First-principles data

formula & symmetry & case & functional & remark & result & experimental value \\
\hline
GaN (gallium(III) nitride) & - & - & revPBE+D3 & - & atomic volume 12.0 Å³/atom & volume 11.52 Å³/atom (diffraction) \\
hexagonal ordered Sn$_{0.5}$Ge$_{0.5}$ & P6$_{3}$mc, no. 186 & - & GFN1-xTB (tight binding) & - & atomic volume 28.3 Å³/atom & - \\
cubic LaSnAlTiO$_{6}$ & F$\bar{4}$3m, no. 216 & - & HSE06 & - & computed VBM–CBM gap 3.07 eV & - \\
trigonal AgInOSe & P3m1, no. 156 & - & PBE & - & computed VBM–CBM gap 0.00 eV & - \\
orthorhombic Na$_{3}$AgS$_{2}$ (sodium silver sulfide) & Ibam, no. 72 & +1% biaxial strain parallel to (001), zero out-of-plane strain & RPBE & - & strain energy 1.000 meV atom⁻¹; average of the two in-plane principal stresses (tension taken as positive) 0.592 GPa & - \\
trigonal LaYSc$_{2}$O$_{6}$ (lanthanum yttrium scandium oxide) & P3m1, no. 156 & - & PBE & - & atomic volume 13.4 Å³/atom & - \\
rhombohedral intermetallic LiZn & R$\bar{3}$m, no. 166 & - & PBE+D3 & - & E$_{form}$ -0.17 eV per atom & - \\
orthorhombic ordered In$_{0.8}$Al$_{0.2}$P$_{0.8}$As$_{0.2}$ & Imm2, no. 44 & - & PBEsol & - & atomic volume 24.8 Å³/atom & - \\
tetragonal Ga$_{2}$NAs & P$\bar{4}$m2, no. 115 & - & MACE-MPA-0 (machine-learned potential) & doubtful: it relaxed to a cell whose proportions differ from the given one's by over 8% & atomic volume 17.1 Å³/atom & - \\
orthorhombic Na$_{4}$Fe$_{3}$ZnAs$_{4}$ (sodium iron zinc arsenide) & Pmm2, no. 25 & - & PBE & - & maximum distance from Fe to its first-shell neighbors 2.889 Å & - \\
beta-tin germanium & - & - & r2SCAN & - & lowest optical phonon frequency at Γ (imaginary shown as negative) 76.12 cm^-1 & - \\
tetragonal ScAlO$_{3}$ (scandium aluminate) & I4/mcm, no. 140 & - & PBE & doubtful & m$_{h}$* (harmonic average over directions) 1.113 m_e & - \\
W$_{2}$MoS$_{3}$Se$_{3}$ & - & sheet, strained +1% along both in-plane axes & PBE0@PBE & doubtful & VBM depth below vacuum 5.95 eV & - \\
tetragonal intermetallic Ta$_{2}$WMo$_{2}$ & I4mm, no. 107 & +1.5% isotropic strain within the (001) plane & PBE & - & atomic volume 16.9 Å³/atom & - \\
Al4P3As & Cm & - & PBE+D3(BJ) & - & m$_{h}$* (harmonic average over directions) 0.323 m_e & - \\
tetragonal ordered Sr$_{0.5}$Ca$_{0.5}$GaHF$_{4}$ & I4/mmm, no. 139 & -1% isotropic strain within the (100) plane & PET-OMat-S (machine-learned potential) & - & atomic volume 13.7 Å³/atom & - \\